According to SevenNet-0 (machine-learned potential), Bi2O2S (R-3m) (remark: doubtful: it includes the strain energy of another functional's geometry) has a formation energy per atom of -0.80 eV/atom.
According to DFT-r2SCAN, Sc$_2$Ni$_2$N$_3$I$_3$ (P-6m2) (remark: doubtful: it includes the strain energy of another functional's geometry) has a formation energy per atom of -0.14 eV/atom.
At the DFT-PBEsol level, TeSe (C2) (C2-ordered, unlike-pair fraction 33%) shows a formation energy per atom of 0.03 eV/atom.
According to DFT-r2SCAN, perovskite-type Mn$_4$C (remark: doubtful) has a formation energy per atom of 0.07 eV/atom.
According to DFT-PBE, Zr$_2$TiNiSi$_4$ (Pm) has a formation energy per atom of -0.62 eV/atom.
According to MACE-MPA-0 (machine-learned potential), Fe$_3$PtCo (P4mm) has a formation energy per atom of -0.09 eV/atom.
According to DFT-PBE, GaAlPSb (Pmm2) has a formation energy per atom of -0.29 eV/atom.
At the vdW-DF-cx level, CdSnSeTe (P4/mmm) shows a formation energy per atom of -0.39 eV/atom.
At the DFT-PBEsol level, Sn$_3$Ge$_2$Pb (Imm2) shows a formation energy per atom of 0.10 eV/atom.
At the r2SCAN+rVV10 level, HfTlAlBi$_2$ (P-4m2) (remark: doubtful: it includes the strain energy of another functional's geometry) shows a formation energy per atom of 0.14 eV/atom.
At the DFT-PBE level, brookite TiO$_2$ shows a formation energy per atom of -3.01 eV/atom. Experimentally, it has a formation enthalpy of -941.8 kJ/mol (brookite, 298 K).
According to PET-OMAD-S (machine-learned potential), KCdCl$_3$ (Pm-3m) has a formation energy per atom of -1.44 eV/atom. Experimentally, KCdCl3 (Pnma) has a formation enthalpy of -844.7 kJ/mol (298 K, quoted from Glushko's handbook).
At the PW91 level, In$_4$P$_2$AsSb (R3m) (remark: doubtful: it includes the strain energy of another functional's geometry) shows a formation energy per atom of -0.18 eV/atom.
According to DFT-PBE, Ga3PAsSb (Cm) has a formation energy per atom of -0.28 eV/atom.
According to MACE-MPA-0 (machine-learned potential), Mg$_2$CdZnSe$_4$ (R-3m) has a formation energy per atom of -0.82 eV/atom.
According to LAK, FePtNi$_2$ (Cmmm) (remark: doubtful: it includes the strain energy of another functional's geometry) has a formation energy per atom of -0.15 eV/atom.
According to PET-OMat-S (machine-learned potential), Ga$_3$Al$_2$As$_4$P (R3m) has a formation energy per atom of -0.40 eV/atom.
At the DFT-PBE level, ordered Zr$_{0.5}$Ti$_{0.5}$Si (P2$_1$/m) shows a formation energy per atom of -0.83 eV/atom.
According to DFT-PBE, RuCo$_2$Si$_6$ (P-3m1) (remark: doubtful: it includes the strain energy of another functional's geometry) has a formation energy per atom of -0.39 eV/atom.
According to rev-vdW-DF2, ordered Ru$_2$Sb$_{0.5}$P$_{0.5}$ (P4mm) (remark: doubtful: it includes the strain energy of another functional's geometry) has a formation energy per atom of 0.05 eV/atom.
According to PBE+U, Li$_4$GdCu$_5$Cd$_2$ (P4/mbm) has a formation energy per atom of -0.08 eV/atom.
According to DFT-PBE, NiCu5Al2 (R-3m) has a formation energy per atom of -0.22 eV/atom.
According to DFT-PBEsol, ordered FeAs$_{0.5}$Sb$_{0.5}$ (Amm2) has a formation energy per atom of -0.10 eV/atom.
At the DFT-PBE level, SnBi$_2$Te$_4$ (Cmme) shows a formation energy per atom of -0.14 eV/atom. When SnBi2Te4 (R-3m) is measured, the formation enthalpy is -170.5 kJ/mol (298 K, EMF).
At the DFT-r2SCAN level, ZrSnS$_4$ (P-3m1) (remark: doubtful: it includes the strain energy of another functional's geometry) shows a formation energy per atom of -1.16 eV/atom.
At the DFT-PBE level, Zr$_3$NbTi$_4$Si$_8$ (Pmm2) shows a formation energy per atom of -0.49 eV/atom.
According to PET-OMAD-S (machine-learned potential), Ga$_2$AlN$_3$ (P3m1) (P3m1-ordered, unlike-pair fraction 33%) has a formation energy per atom of -0.90 eV/atom.
According to PET-OMat-S (machine-learned potential), ScAl$_2$BN$_4$ (Pm) has a formation energy per atom of -1.13 eV/atom.
At the LAK level, Ga2Al3P4As (R3m) (remark: doubtful: it includes the strain energy of another functional's geometry) shows a formation energy per atom of -0.65 eV/atom.
At the LAK level, AgAlSeS (I2$_1$2$_1$2$_1$) (remark: doubtful: it includes the strain energy of another functional's geometry) shows a formation energy per atom of -0.86 eV/atom.
At the PBE+D3(BJ) level, Hf$_2$P$_3$I$_3$ (Pm) shows a formation energy per atom of -0.57 eV/atom.
At the DFT (LDA) level, Lu$_2$InGaO$_6$ (P-3m1) shows a formation energy per atom of -2.80 eV/atom.